Simulation summary

crystal & symmetry & case & experimental value & method & remark & result \\
\hline
ZrTiN2 & R-3m & +0.8% biaxial strain in the (0001) plane & - & SevenNet-l3i5 (machine-learned potential) & - & cell volume per atom 11 A^3/atom \\
Ni6BSi2 & P-62m & - & - & revPBE & - & theoretical band gap Eg 0.0 eV \\
VAlSe₂Te₂ & - & atomically thin sheet & - & DFT-PBEsol & - & net magnetic moment μ 0.1 μB per atom \\
Al₁₀Zn₂PrEu₂ & Imm2, orthorhombic & - & - & PBE+U & - & formation energy per atom -0.3 eV/atom \\
TaP₄ & P4/mmm, tetragonal & - & - & DFT-PBE & - & D(E) averaged from about 0.4 eV below to about 0.4 eV above EF 0.377 states/eV per atom \\
Al₂SiO₅ & Cmcm, orthorhombic & - & Al2SiO5 (sillimanite, Pnma): formation enthalpy = -3.3526 eV/atom (298 K) & DFT-r2SCAN & doubtful: it includes the strain energy of another functional's geometry & formation energy per atom -3.1 eV/atom \\
lacunar spinel AlV₄S₈ & F4̄3m, cubic & sheared by +2.25% between the [001] and [110] axes & - & DFT-PBE & - & average nearest-neighbor distance 2.291 Å; distance from sulfur to the closest atom in its first coordination shell 2.268 Å; longest S bond length in the first coordination shell 2.553 Å \\
TiWS₄ & Imma, orthorhombic & at 15 GPa & - & GFN1-xTB (tight binding) & - & D(E) averaged from about 0.4 eV below to about 0.4 eV above EF 0.738 states/eV per atom \\
copper & - & - & volume = 11.83 Å³/atom (diffraction) & DFT-r2SCAN & - & cell volume per atom 11 A^3/atom \\
ZnHgTe₂ & P3m1, trigonal & - & - & r2SCAN+D3(BJ) & doubtful: it includes the strain energy of another functional's geometry & formation energy per atom -0.3 eV/atom \\
NbEr & P6̄m2, hexagonal & - & - & PBEsol+U & - & D(E) averaged from about 0.2 eV below to about 0.2 eV above EF 1.196 states/eV per atom; avg. Fermi velocity vF 3.112 10⁵ m/s; electron spin polarization in an energy window around EF -5.81 %; highest spin moment of any atom 2.991 μB \\
copper gallium oxide & P6₃/mmc, hexagonal & at the lattice parameters of CuInO₂ & unstrained CuGaO2 (rhombohedral delafossite, R-3m): highest zone-centre phonon = 729 cm⁻¹ (Raman spectroscopy) & DFT-PBEsol & without LO-TO splitting & top zone-centre optical mode 586 cm^-1 \\
In₄PAs₃ & Pmm2, orthorhombic & +2.4% biaxial strain parallel to (001) & - & DFT-PBEsol & - & a-axis lattice constant 4.373 Å; lattice constant b 8.759 Å; c lattice constant 5.857 Å; crystallographic density Dx 5.292 g/cm3; average nearest-neighbor distance 2.613 Å; distance from arsenic to the closest atom in its first coordination shell 2.647 Å \\
Ti3HfCN3 & R3m & +1% biaxial strain in the (0001) plane & - & DFT-PBE & - & cell volume per atom 10 A^3/atom \\
MnPtNi2 & R-3m & - & - & PET-OMat-S (machine-learned potential) & not the ground state & lowest zone-center optical phonon frequency (negative if imaginary) 70.57 cm^-1 \\
Ga₃Ni₂ & P3̄m1, trigonal & - & volume = 13.89 Å³/atom (diffraction) & PET-OMat-S (machine-learned potential) & - & cell volume per atom 14 A^3/atom \\
Cd₆S₅Se & P3m1, trigonal & - & - & SevenNet-0 (machine-learned potential) & - & lowest zone-center optical phonon frequency (negative if imaginary) 20.98 cm^-1 \\
ferroelectric lithium tantalate & R3c, rhombohedral & - & - & vdW-DF-cx & doubtful & orientationally averaged effective hole mass (harmonic average) 1.855 m0 \\
SrKCO₃F & P6̄m2, hexagonal & -2% biaxial strain parallel to (0001) & unstrained SrKCO3F (P-6m2): optical gap = 6.36 eV (single crystal, UV transmission cut-off wavelength) & DFT-PBE & - & theoretical band gap Eg 4.2 eV \\
PAs & R3m, rhombohedral & - & - & DFT (LDA) & doubtful: it relaxed to a cell whose proportions differ from the given one's by over 8% & formation energy per atom 0.0 eV/atom \\
Na2MgC2O6 & R-3 & - & - & DFT-HSE06 & - & theoretical minimum direct band gap 6.601 eV \\
monoclinic Gd2O3 & C2/m & -2.4% biaxial strain in the (001) plane & unstrained Gd2O3 (Ia-3): volume = 15.80 Å³/atom (293 K, diffraction) & rigid-ion Morse (force field) & - & cell volume per atom 14 A^3/atom \\
Pd₂BaSb₂ & P4/mmm, tetragonal & - & - & vdW-DF-C09 & - & cell volume per atom 25 A^3/atom \\
TiGe & F4̄3m, cubic & - & - & DFT-PBEsol & - & cell volume per atom 24 A^3/atom \\
MnRuO₄ & Pmmm, orthorhombic & -1% biaxial strain parallel to (001) & - & SevenNet-l3i5 (machine-learned potential) & - & energy difference ΔE with respect to the unstrained lattice 3.304 meV atom⁻¹; average in-plane stress (σxx + σyy)/2 (tensile > 0) -5.335 GPa \\
L12 PtNi₃ & - & - & - & DFT-PBEsol & - & elastic stiffness c44 142.1 GPa; highest spin moment of any atom 0.679 μB; Poisson's ratio (Hill) 0.311; aggregate compressional wave velocity VP 5.311 km s⁻¹; vt (polycrystal) 2.784 km s⁻¹; θD from the mean sound velocity 408.8 K \\
AlGaNAs & Pmm2, orthorhombic & uniaxial [001] strain of -1% & - & DFT-PBEsol & - & longest As bond length in the first coordination shell 2.382 Å; average Poisson strain 0.380 % \\
ZnCdK₂P₂ & P6̄m2, hexagonal & - & - & DFT-r2SCAN & - & elastic stiffness c13 10.85 GPa; elastic stiffness c33 41.29 GPa; elastic stiffness c44 16.83 GPa; Poisson's ratio (Hill) 0.224; aggregate compressional wave velocity VP 4.553 km s⁻¹; vt (polycrystal) 2.717 km s⁻¹ \\
MoNbS₄ & - & atomically thin sheet, biaxial in-plane strain ε = +1% & - & GFN1-xTB (tight binding) & - & D(E) averaged from about 0.2 eV below to about 0.2 eV above EF 0.848 states/eV per atom; energy difference ΔE with respect to the unstrained lattice 2.021 meV atom⁻¹; average in-plane stress (tensile positive) 0.904 N/m \\
L12 Cu₃Pd & Pm3̄m, cubic & +2% (111) biaxial strain, out-of-plane dimension fixed & - & r2SCAN+SOC & - & D(E) averaged from about 0.2 eV below to about 0.2 eV above EF 0.346 states/eV per atom; avg. Fermi velocity vF 6.828 10⁵ m/s; energy difference ΔE with respect to the unstrained lattice 11.34 meV atom⁻¹; average in-plane stress (σxx + σyy)/2 (tensile > 0) 6.862 GPa \\
defect chalcopyrite cadmium gallium selenide & - & +4.5% (001) biaxial strain, out-of-plane dimension fixed & unstrained CdGa2Se4 (I-4): smallest direct gap = 2.41 eV (optical absorption) & DFT-HSE06 & - & theoretical minimum direct band gap 2.071 eV \\
Al₇GaP₈ & Pm, monoclinic & uniaxial [010] strain of +1% & - & LAK & - & orientationally averaged effective hole mass (harmonic average) 0.482 m0 \\